Simulation summary

Q: What does PET-MAD-S 1.6 (machine-learned potential) give for rhombohedral ordered Sb$_{1.5}$P$_{0.5}$As$_{2}$Al (space group #160) (remark: without LO-TO splitting)?
A: The highest-frequency Γ mode without LO–TO splitting is 398 cm⁻¹.

Q: What does PET-OMat-S (machine-learned potential) give for Hg2Cd4SeTe5 (space group P3m1) (remark: without LO-TO splitting)?
A: The highest-frequency Γ mode without LO–TO splitting is 155 cm⁻¹.

Q: What does GGA-PBEsol give for tetragonal LiBSiS$_{4}$ (space group #82) (remark: without LO-TO splitting)?
A: The highest-frequency Γ mode without LO–TO splitting is 664 cm⁻¹.

Q: What does r²SCAN+D4 give for orthorhombic K$_{2}$MgH$_{3}$F (space group #71) (at a pressure of 6 GPa) (remark: without LO-TO splitting)?
A: The highest-frequency Γ mode without LO–TO splitting is 1555 cm⁻¹.

Task: estimate the PET-OMAD-S (machine-learned potential) result for trigonal ordered Zn$_{0.5}$Hg$_{0.5}$Se$_{0.5}$Te$_{0.5}$ (space group #156) (remark: without LO-TO splitting).
Answer: highest-frequency Γ mode without LO–TO splitting 212 cm⁻¹

Task: estimate the GFN1-xTB (tight binding) result for tetragonal B$_{3}$N$_{2}$P (space group #119) (+3% uniaxial strain parallel to [100]) (remark: without LO-TO splitting).
Answer: highest-frequency Γ mode without LO–TO splitting 971 cm⁻¹

Task: estimate the HSE result for tetragonal Mo-Pt-Ni compound MoPtNi$_{2}$ (space group #119) (remark: without LO-TO splitting).
Answer: highest-frequency Γ mode without LO–TO splitting 257 cm⁻¹

Task: estimate the r²SCAN result for tetragonal magnesium hafnium nitride (MgHfN$_{2}$) (space group #141) (remark: without LO-TO splitting).
Answer: highest-frequency Γ mode without LO–TO splitting 576 cm⁻¹

Task: estimate the GGA-PBEsol result for rhombohedral tungsten gallium carbide (W$_{2}$GaC) (space group #160) (+2.4% biaxial (0001) strain at constant perpendicular cell length) (remark: without LO-TO splitting).
Answer: highest-frequency Γ mode without LO–TO splitting 627 cm⁻¹

Task: estimate the r²SCAN result for ZnInGaGeN4 (space group Pm) (on the lattice of ZnInGaSnN4) (remark: without LO-TO splitting).
Answer: highest-frequency Γ mode without LO–TO splitting 681 cm⁻¹

Q: What does PET-OMAD-S (machine-learned potential) give for rhombohedral Rh-Cu compound RhCu$_{5}$ (space group #155) (remark: without LO-TO splitting)?
A: The highest-frequency Γ mode without LO–TO splitting is 264 cm⁻¹.

Task: estimate the SevenNet-l3i5 (machine-learned potential) result for tetragonal BiScO$_{2}$S (space group #99) (remark: without LO-TO splitting).
Answer: highest-frequency Γ mode without LO–TO splitting 495 cm⁻¹

Q: What does r²SCAN give for triclinic MgGaAlSeSTe$_{2}$ (space group #1) (+1.5% biaxial (010) strain at constant perpendicular cell length) (remark: without LO-TO splitting)?
A: The highest-frequency Γ mode without LO–TO splitting is 392 cm⁻¹.

Task: estimate the PET-MAD-S 1.6+D3(BJ) (machine-learned potential) result for tetragonal silver copper gallium selenide (AgCuGa$_{2}$Se$_{4}$) (space group #121) (remark: without LO-TO splitting).
Answer: highest-frequency Γ mode without LO–TO splitting 254 cm⁻¹

Q: What does PET-OMAD-S (machine-learned potential) give for Bi2Ti4O11 (space group C2/m) (+0.5% uniaxial strain along [010]) (remark: without LO-TO splitting)?
A: The highest-frequency Γ mode without LO–TO splitting is 862 cm⁻¹.

Q: What does PET-OMAD-S (machine-learned potential) give for monoclinic YIn$_{2}$Te$_{2}$S$_{2}$ (space group #8) (in the ScIn$_{2}$Te$_{2}$S$_{2}$ lattice) (remark: without LO-TO splitting)?
A: The highest-frequency Γ mode without LO–TO splitting is 247 cm⁻¹.

Q: What does r²SCAN+D3(BJ)-ATM give for rhombohedral sodium lutetium bismuth oxide (NaLuBi$_{2}$O$_{6}$) (space group #146) (remark: without LO-TO splitting)?
A: The highest-frequency Γ mode without LO–TO splitting is 555 cm⁻¹.

Task: estimate the rVV10 result for orthorhombic VClBr$_{3}$ (space group #31) (at a pressure of 4 GPa) (remark: without LO-TO splitting).
Answer: highest-frequency Γ mode without LO–TO splitting 460 cm⁻¹

Q: What does vdW-DF2 give for tetragonal calcium iridium cobalt silicide (CaIrCoSi$_{2}$) (space group #119) (remark: without LO-TO splitting)?
A: The highest-frequency Γ mode without LO–TO splitting is 383 cm⁻¹.

Q: What does GGA-PBEsol give for rhombohedral rubidium rhodium telluride (RbRhTe$_{2}$) (space group #166) (remark: without LO-TO splitting)?
A: The highest-frequency Γ mode without LO–TO splitting is 198 cm⁻¹.

Q: What does GGA-PBEsol give for tetragonal calcium vanadium nickel arsenide (CaVNiAs$_{2}$) (space group #119) (remark: without LO-TO splitting)?
A: The highest-frequency Γ mode without LO–TO splitting is 329 cm⁻¹.

Q: What does PET-OMAD-S (machine-learned potential) give for trigonal rubidium sodium palladium carbide (RbNaPdC$_{2}$) (space group #156) (remark: without LO-TO splitting)?
A: The highest-frequency Γ mode without LO–TO splitting is 1824 cm⁻¹.

Q: What does DFT-LDA give for hexagonal diamond Si (space group P63/mmc) (+0.75% biaxial strain in the (0001) plane) (remark: without LO-TO splitting)?
A: The highest-frequency Γ mode without LO–TO splitting is 504 cm⁻¹.
Experiment gives unstrained Si (4-layer polytype, P63/mmc) a highest zone-centre phonon of 516 cm⁻¹ (powder, Raman at room temperature).

Task: estimate the HSE result for BaCd2PtSi (space group I4mm) (remark: without LO-TO splitting).
Answer: highest-frequency Γ mode without LO–TO splitting 320 cm⁻¹